First-principles data

With PBEsol, we obtain for TaTiSi2As2 (space group P4mm) a (ρλ)_ab of 15.74 10⁻¹⁶ Ω m², an out-of-plane (c-axis) ρλ product of 51.52 10⁻¹⁶ Ω m², a Voigt-Reuss-Hill Poisson ratio ν_VRH of 0.214, a longitudinal acoustic velocity (polycrystalline average) of 6.238 km/s, a v_t (polycrystal) of 3.763 km/s and a Debye temperature from elastic wave velocities of 496.3 K.
With PBEsol, we obtain for post-perovskite CaSnO3 (uniaxial strain ∥ [100]: -2%) a lowest Γ-point phonon frequency excluding acoustic modes (imaginary reported as negative) of 86.70 cm^-1, an ε_∞ (isotropic average) of 4.290 and a long-wavelength index of refraction (isotropic average) of 2.071.
Calculations on Zn2BC2 (space group I4/mmm) with PBEsol yield an elastic constant C33 of 421.8 GPa, an elastic constant C44 of 25.57 GPa, a Voigt-Reuss-Hill Poisson ratio ν_VRH of 0.369, a longitudinal acoustic velocity (polycrystalline average) of 6.059 km/s, a v_t (polycrystal) of 2.763 km/s and a Debye temperature from elastic wave velocities of 424.9 K.
With HISS, we obtain for KYSe2 (space group R-3m) a calculated band-gap energy of 3.21 eV.
Calculations on CaB2C2 (space group Pnnm) with LDA yield a N(E) within ~0.2 eV of E_F of 0.097 states/eV per atom, a G_VRH of 111.6 GPa, an aggregate Young's modulus Y (VRH) of 262.3 GPa, a Voigt-Reuss-Hill Poisson ratio ν_VRH of 0.175, a longitudinal acoustic velocity (polycrystalline average) of 10.24 km/s and a v_t (polycrystal) of 6.430 km/s.
Calculations on Pd3Si (space group C2/m) with PBEsol yield a Pd-site bond distance averaged over the first neighbor shell of 2.659 Å.
With r²SCAN+D3(BJ), we obtain for ZrHf2S2Se4 (space group P3m1) a volume per atom of 24.4 Å3/atom.
With mBEEF, we obtain for Zr4InC2S (space group P-6m2) (remark: doubtful: it includes the strain energy of another functional's geometry) a heat of formation of -1.16 eV/atom.
Calculations on In2Al2As3Sb (space group R3m) (uniaxial strain ∥ [1-100]: +1%) with PBEsol yield a lowest Γ-point phonon frequency excluding acoustic modes (imaginary reported as negative) of 28.79 cm^-1.
With r2SCAN, we obtain for MgCaO2 (space group R-3m) (-1.6% biaxial strain in the (0001) plane) a cell length a of 3.136 Å, a unit-cell edge length c of 15.79 Å, a D_calc of 3.571 g/cm^3, a mean nearest-neighbour distance of 2.202 Å, a shortest center-to-vertex distance in the O coordination polyhedron of 2.163 Å and a longest O bond length in the first coordination shell of 2.318 Å.
Calculations on PdPbF6 (space group R-3m) with r2SCAN (remark: doubtful: two programs disagree under PBEsol) yield a lowest Γ-point phonon frequency excluding acoustic modes (imaginary reported as negative) of -62.46 cm^-1.
With PBEsol, we obtain for In4NP2As (space group Pmm2) a G_VRH of 30.86 GPa, an aggregate Young's modulus Y (VRH) of 81.27 GPa, a Voigt-Reuss-Hill Poisson ratio ν_VRH of 0.317, an empirical Vickers hardness estimate of 4.660 GPa, a longitudinal acoustic velocity (polycrystalline average) of 4.586 km/s and a v_t (polycrystal) of 2.375 km/s.
With r2SCAN, we obtain for SrZrAu2 (space group P4/mmm) (in the SrZrPt2 lattice) a calculated band-gap energy of 0.00 eV.
With HSE06, we obtain for TaZnGaMg (space group I-4m2) a lowest Γ-point phonon frequency excluding acoustic modes (imaginary reported as negative) of 114.6 cm^-1.
With HSE06, we obtain for Hf4AgZnN2 (space group P-6m2) a calculated band-gap energy of 0.00 eV.
Calculations on Sn3Si7 (space group I-4m2) (P = 0.5 GPa) with PBEsol yield a lowest Γ-point phonon frequency excluding acoustic modes (imaginary reported as negative) of 28.10 cm^-1.
Measurements on unstrained Ag2ZnSiS4 (Pc) find an optical gap of 3.28 eV (at an unstated temperature, by diffuse reflectance spectroscopy). Calculations on kesterite Ag2ZnSiS4 (+1.6% strain along the [110] axis, no transverse cell relaxation) with HSE06 yield a calculated band-gap energy of 2.73 eV.
With SOGGA, we obtain for GaAl2BN4 (space group I-4) ((001)-plane biaxial strain: -2%) a volume per atom of 9.1 Å3/atom.
Calculations on Ca2CdI2Br4 (space group C2/m) with SevenNet-l3i5+D3(BJ) (machine-learned potential) yield a B_0 of 15 GPa.
Calculations on BaCu2As2 (space group P4/nmm) with HSE06 yield a lowest Γ-point phonon frequency excluding acoustic modes (imaginary reported as negative) of 67.67 cm^-1.
With WC, we obtain for LaAgGa6 (space group P4/mmm) a N(E) within ~0.2 eV of E_F of 0.248 states/eV per atom.
With PET-OMat-S+D3(BJ) (machine-learned potential), we obtain for BaCaPCl (space group R3m) a G_VRH of 17.93 GPa, an aggregate Young's modulus Y (VRH) of 45.60 GPa, an elastic constant C11 of 61.58 GPa, an elastic constant C12 of 23.71 GPa, an elastic constant C13 of 21.10 GPa and an elastic constant C33 of 47.48 GPa.
With PBEsol, we obtain for LaScS2 (space group R-3m) (remark: without LO-TO splitting) a highest optical phonon frequency at Γ of 300 cm^-1.
Calculations on RbMgSb (space group P4/nmm) (P = 1.5 GPa) with r2SCAN yield a cell length a of 4.811 Å, a unit-cell edge length c of 8.360 Å, a D_calc of 3.973 g/cm^3, a mean nearest-neighbour distance of 3.154 Å, a shortest center-to-vertex distance in the Sb coordination polyhedron of 2.897 Å and a longest Sb bond length in the first coordination shell of 2.897 Å.